First-principles data

## Cs3LaBr6 [Fm-3m, No. 225]
PBEsol results
ρ_calc: 3.482 g cm⁻³
mean NN distance: 3.241 Å
cell length a: 12.47 Å
mean La-site bond distance (CN = 6): 2.890 Å

## ZrSiGe2 [P3m1, No. 156]
PBE results
ρ_calc: 5.239 g cm⁻³
mean NN distance: 2.496 Å
cell length a: 3.644 Å
unit-cell parameter c: 14.58 Å
mean Zr-site bond distance (CN = 4): 2.785 Å

## CdPtSe2 [P-3m1, No. 164]
PBE results
ρ_calc: 7.467 g cm⁻³
mean NN distance: 2.814 Å
cell length a: 3.739 Å
unit-cell parameter c: 8.548 Å
mean Cd-site bond distance (CN = 8): 3.674 Å

## ZrCoN2 [R-3m, No. 166]
PBEsol results
remark: not the ground state
ρ_calc: 7.591 g cm⁻³
mean NN distance: 2.123 Å
cell length a: 3.179 Å
unit-cell parameter c: 13.36 Å
mean Co-site bond distance (CN = 6): 2.097 Å

## Ge2SbTe2I3 [Cmcm, No. 63]
rev-vdW-DF2 results
ρ_calc: 5.762 g cm⁻³
mean NN distance: 2.960 Å
cell length a: 4.299 Å
lattice constant b: 13.26 Å
unit-cell parameter c: 18.26 Å
mean Te-site bond distance (CN = 4): 2.951 Å

## zinc-blende ZnS [F-43m]
PBEsol results
ρ_calc: 4.214 g cm⁻³
mean NN distance: 2.319 Å
cell length a: 5.355 Å
mean Zn-site bond distance (CN = 4): 2.319 Å
lab value: density = 4.09 g/cm³ (sphalerite), a = 5.41 Å (cubic (c-ZnS))

## L21 LuCu2In
PBE results
ρ_calc: 9.748 g cm⁻³
mean NN distance: 2.846 Å
cell length a: 6.574 Å
mean Cu-site bond distance (CN = 8): 2.846 Å
lab value: a = 6.509 Å (diffraction)

## Zn2SSe [P63mc, No. 186]
PBE results
ρ_calc: 4.590 g cm⁻³
mean NN distance: 2.392 Å
cell length a: 3.951 Å
unit-cell parameter c: 12.94 Å
mean Zn-site bond distance (CN = 4): 2.423 Å

## MoWTe4 [P-6m2, No. 187]
rev-vdW-DF2 results
ρ_calc: 8.605 g cm⁻³
mean NN distance: 2.734 Å
cell length a: 3.535 Å
unit-cell parameter c: 14.09 Å
mean W-site bond distance (CN = 6): 2.737 Å

## AgSn3 [P-6m2, No. 187]
PBE results
ρ_calc: 7.604 g cm⁻³
mean NN distance: 3.105 Å
cell length a: 3.372 Å
unit-cell parameter c: 10.29 Å
mean Sn-site bond distance (CN = 12): 3.337 Å

## PtTi [P4/mmm, No. 123]
PBEsol results
ρ_calc: 13.11 g cm⁻³
mean NN distance: 2.736 Å
cell length a: 3.348 Å
unit-cell parameter c: 2.745 Å
mean Ti-site bond distance (CN = 10): 2.738 Å

## MgGe2PbO5 [P3m1, No. 156]
rVV10 results
ρ_calc: 5.580 g cm⁻³
mean NN distance: 2.121 Å
cell length a: 3.359 Å
unit-cell parameter c: 13.91 Å
mean Pb-site bond distance (CN = 6): 2.259 Å

## AuGaSSe [Pmm2]
PBE+D3(BJ) results
ρ_calc: 7.659 g cm⁻³
mean NN distance: 2.548 Å
cell length a: 3.998 Å
lattice constant b: 4.079 Å
unit-cell parameter c: 5.022 Å
mean Ga-site bond distance (CN = 8): 2.716 Å

## Al2PAs [R3m, No. 160]
PBEsol results
ρ_calc: 3.070 g cm⁻³
mean NN distance: 2.392 Å
cell length a: 3.939 Å
unit-cell parameter c: 19.30 Å
mean As-site bond distance (CN = 4): 2.437 Å

## Ta3Mo3C2N [P3, No. 143]
r²SCAN results
ρ_calc: 12.33 g cm⁻³
mean NN distance: 2.115 Å
cell length a: 5.269 Å
unit-cell parameter c: 4.868 Å
mean Mo-site bond distance (CN = 3): 2.105 Å

## CrMo2CN2 [Imm2, No. 44]
PBEsol results
ρ_calc: 8.225 g cm⁻³
mean NN distance: 2.062 Å
cell length a: 2.967 Å
lattice constant b: 4.198 Å
unit-cell parameter c: 9.203 Å
mean Mo-site bond distance (CN = 6): 2.162 Å

## Ru2IrNi [P3m1, No. 156]
PBE results
ρ_calc: 14.06 g cm⁻³
mean NN distance: 2.597 Å
cell length a: 2.710 Å
unit-cell parameter c: 8.408 Å
mean Ir-site bond distance (CN = 12): 2.678 Å

## Cd2InSbO2 [I4/mmm]
PBEsol results
ρ_calc: 7.411 g cm⁻³
mean NN distance: 2.380 Å
cell length a: 4.340 Å
unit-cell parameter c: 11.74 Å
mean Sb-site bond distance (CN = 4): 3.069 Å

## Mg7V [Fm-3m, No. 225]
PBE results
remark: not the ground state
ρ_calc: 2.124 g cm⁻³
mean NN distance: 3.126 Å
cell length a: 8.843 Å
mean V-site bond distance (CN = 12): 3.126 Å

## PtCu [P-6m2, No. 187]
PBEsol results
ρ_calc: 15.97 g cm⁻³
mean NN distance: 2.647 Å
cell length a: 2.692 Å
unit-cell parameter c: 4.286 Å
mean Pt-site bond distance (CN = 12): 2.670 Å
lab value: PtCu (hongshiite, R-3m): density = 15.63 g/cm³

## MgCNi3 [Pm-3m, No. 221], under uniaxial strain of +0.8% in the [001] direction
PBE results
ρ_calc: 6.303 g cm⁻³
mean NN distance: 2.068 Å
shortest center-to-vertex distance in the Ni coordination polyhedron: 1.906 Å
distance from Ni to its farthest first-shell neighbor: 1.925 Å
average Poisson strain: -0.196 %

## Y2In3GaN6 [Cm, No. 8]
r²SCAN results
ρ_calc: 5.969 g cm⁻³
mean NN distance: 2.112 Å
cell length a: 11.80 Å
lattice constant b: 3.552 Å
unit-cell parameter c: 9.876 Å
cell angle beta (conventional cell): 114.7 degrees

## MgAc4HgGe2 [R-3m, No. 166]
r²SCAN results
ρ_calc: 8.407 g cm⁻³
mean NN distance: 3.405 Å
cell length a: 5.631 Å
unit-cell parameter c: 27.58 Å
mean Mg-site bond distance (CN = 14): 3.680 Å

## Ti3Ta2Co4Cu [P4mm]
PBEsol results
ρ_calc: 10.03 g cm⁻³
mean NN distance: 2.564 Å
cell length a: 2.962 Å
unit-cell parameter c: 15.18 Å
mean first-shell distance at the Co site: 2.689 Å

## Mn2OS [R-3m]
PBE results
ρ_calc: 4.849 g cm⁻³
mean NN distance: 2.329 Å
cell length a: 3.398 Å
unit-cell parameter c: 16.23 Å
mean Mn-site bond distance (CN = 6): 2.389 Å

## InGaSe2 [R3m, No. 160]
PBE+D3(BJ) results
ρ_calc: 5.303 g cm⁻³
mean NN distance: 2.572 Å
cell length a: 3.897 Å
unit-cell parameter c: 24.46 Å
mean Se-site bond distance (CN = 3): 2.574 Å

## In6AlGaS8 [Amm2, No. 38]
r²SCAN results
ρ_calc: 4.193 g cm⁻³
mean NN distance: 2.476 Å
cell length a: 11.22 Å
lattice constant b: 11.70 Å
unit-cell parameter c: 6.287 Å
mean S-site bond distance (CN = 2): 2.385 Å

## c-hafnia
LDA results
ρ_calc: 11.29 g cm⁻³
lab value: density = 10.3 g/cm³ (fluorite, high-temperature phase)

## ScLuAl2O6 [P-3m1, No. 164]
PBE results
ρ_calc: 5.623 g cm⁻³
mean NN distance: 1.932 Å
cell length a: 3.304 Å
unit-cell parameter c: 11.56 Å
mean Sc-site bond distance (CN = 6): 2.148 Å

## K2ClBr [P4/mmm]
PBE results
ρ_calc: 2.627 g cm⁻³
mean NN distance: 3.393 Å
cell length a: 3.940 Å
unit-cell parameter c: 7.883 Å
mean K-site bond distance (CN = 14): 3.639 Å

## Zr3Nb2Cr3N8 [Pm]
PBEsol results
ρ_calc: 7.389 g cm⁻³
mean NN distance: 2.114 Å
cell length a: 5.445 Å
lattice constant b: 3.105 Å
unit-cell parameter c: 9.840 Å
cell angle beta (conventional cell): 100.7 degrees

## Sn3Al [P4/mmm, No. 123]
PBE results
ρ_calc: 6.304 g cm⁻³
mean NN distance: 3.147 Å
cell length a: 3.514 Å
unit-cell parameter c: 8.172 Å
mean Sn-site bond distance (CN = 12): 3.353 Å